At the DFT-r2SCAN level, CGeSi14 in P-4m2 shows a volume of 18.7 Å³/atom.
At the WC level, TiHfS4 in P2_1/m (remark: doubtful: it includes the strain energy of another functional's geometry) shows an energy of formation of -1.52 eV/atom.
According to PET-MAD-S 1.6 (machine-learned potential), HgPb3S4 in R-3m has a lowest optical phonon at the zone centre (negative if imaginary) of 33.86 cm⁻¹.
At the MACE-MPA-0 (machine-learned potential) level, Cu6WZr in Pmm2 shows a lowest optical phonon at the zone centre (negative if imaginary) of 95.70 cm⁻¹.
According to DFT-r2SCAN, HfGeSiN4 in Cm (+2.4% biaxial strain in the (001) plane, other dimensions held) has a computed smallest direct gap of 1.614 eV.
According to MACE-MPA-0 (machine-learned potential), Al3PNSb in Imm2 (remark: doubtful: it relaxed to a cell whose proportions differ from the given one's by over 8%) has a volume of 18.7 Å³/atom.
At the DFT-PBEsol level, Nb2Hf3Ti2C7 in Imm2 (at 20 GPa) shows a volume of 10.5 Å³/atom.
According to DFT-r2SCAN, D023 ZrAl3 in I4/mmm (at 2.5 GPa) has a lattice constant a of 3.971 Å, a lattice constant c of 17.08 Å, a density of 4.247 g/cm³, a mean distance to the nearest neighbour of 2.809 Å, a shortest distance from Al to its first shell of neighbours of 2.808 Å and a longest distance from Al to its first shell of neighbours of 2.992 Å. When ZrAl3 (tetragonal, I4/mmm) at ambient pressure is measured, the density is 4.1 g/cm³. When ZrAl3 (tetragonal, I4/mmm) at ambient pressure is measured, a = 4.01, c = 17.32 Å.
According to DFT-PBEsol, Ga4PAs2Sb in P3m1 (remark: without LO-TO splitting) has a top optical phonon of 352 cm-1.
According to PBE0@PBE, a free-standing 2D crystal of GeS (germanium monosulfide) (-1.2% biaxial strain in its plane) has an ionization energy of 5.88 eV.
At the DFT-PBEsol level, Ba2FeMoO6 (barium iron molybdate) in I4/mmm shows a volume of 13.0 Å³/atom. In the lab, Ba2FeMoO6 (Fm-3m) shows a volume of 13.13 Å³/atom (diffraction).
At the PBE+D3(BJ) level, HfSSe in P3m1 (+1% biaxial strain in the (0001) plane) (remark: without LO-TO splitting) shows a top optical phonon of 298 cm-1.
At the rev-vdW-DF2 level, Ge2SbAsTe5 in P3m1 (+1% biaxial strain in the (0001) plane) shows a lattice constant a of 4.254 Å, a lattice constant c of 16.72 Å, a density of 6.208 g/cm³, a mean distance to the nearest neighbour of 2.969 Å, a shortest distance from Ge to its first shell of neighbours of 2.974 Å and a longest distance from Ge to its first shell of neighbours of 3.024 Å.
At the DFT-PBE level, AlGaCu2O4 in C2/m shows a mean electron mass of 0.53 m_e.
According to DFT-PBEsol, Sn2GeSiO6 in R3 has a density of 5.076 g/cm³, a mean distance to the nearest neighbour of 1.877 Å, a lattice constant a of 4.855 Å, a lattice constant c of 20.87 Å and a mean distance from the Sn site to its 6 nearest neighbours of 2.709 Å.
According to DFT-PBEsol, Pb2HfTiO6 in I4mm has a hole mass (harmonic mean over directions) of 0.501 m_e.
At the SevenNet-0+D3(BJ) (machine-learned potential) level, Ba4CdO5 in I4/mmm shows an energy of formation of -2.32 eV/atom.
At the DFT-PBE level, Al2Ga2CoTb in Cmcm shows an energy of formation of -0.47 eV/atom.
At the DFT (LDA) level, TeMoO6 in P4/mmm (at 2.5 GPa) shows a density of states within about 0.2 eV of the Fermi level of 0.140 states/eV per atom.
According to DFT-PBEsol, GeSiO4 in Cmmm (+2% biaxial strain in the (001) plane) has a computed band gap of 2.66 eV.
At the DFT-PBE level, TiHfPb2Se6 in Pmm2 (remark: doubtful: the gap is so narrow that the bands may be inverted) shows a mean electron mass of 0.79 m_e.
According to DFT-PBEsol, PtSi (platinum silicide) in P2_13 (remark: without LO-TO splitting) has a top optical phonon of 308 cm-1.
At the MACE-MPA-0 (machine-learned potential) level, ZrGeO4 (zirconium germanate) in Cmmm (remark: without LO-TO splitting) shows a top optical phonon of 742 cm-1. Measurements on ZrGeO4 (I41/a) find a highest zone-centre phonon of 802 cm⁻¹ (powder, Raman spectroscopy).
At the DFT-PBEsol level, NbTaS2F4 in P4/mmm (-3% uniaxial strain along [100]) shows a density of states within about 0.2 eV of the Fermi level of 0.409 states/eV per atom, an energy relative to the unstrained cell of 16.68 meV/atom and a uniaxial stress, positive in tension of -9.492 GPa.
According to DFT-PBE, PtCuGa in F-43m has a volume of 16.2 Å³/atom.
At the PET-OMAD-S (machine-learned potential) level, SrAuBi in P63/mmc shows a volume of 28.9 Å³/atom. Measurements on it find a volume of 28.80 Å³/atom (diffraction).
According to DFT-PBEsol, BaTiO3 (barium titanate) in Amm2 (+3% biaxial strain in the (001) plane) (remark: without LO-TO splitting) has a top optical phonon of 497 cm-1. Experimentally, unstrained BaTiO3 (Amm2) has a highest zone-centre phonon of 532 cm⁻¹ (Raman scattering).
At the DFT-PBEsol level, SnSiO4 in Cmmm (+1% biaxial strain in the (001) plane) (remark: without LO-TO splitting) shows a top optical phonon of 806 cm-1.
At the revPBE+D3(BJ) level, thortveitite-type In2Ge2O7 in C2/m (at 2.5 GPa) shows a volume of 13.1 Å³/atom. Experimentally, In2Ge2O7 (C2/m) at ambient pressure has a volume of 12.73 Å³/atom (300 K, diffraction).
According to DFT-PBEsol, Rb2PdC2 in P-3m1 has a density of 3.887 g/cm³, a mean distance to the nearest neighbour of 2.154 Å, a lattice constant a of 5.325 Å, a lattice constant c of 5.242 Å and a mean distance from the Rb site to its 12 nearest neighbours of 3.484 Å. When it is measured, a = 5.36 Å (295 K, synchrotron powder diffraction).
According to DFT-PBE, antifluorite rubidium sulfide (-1% biaxial strain in the (001) plane) has a static permittivity of 6.3.
According to DFT-PBEsol, Nb2TaSbO10 in P4mm has an energy of formation of -2.28 eV/atom.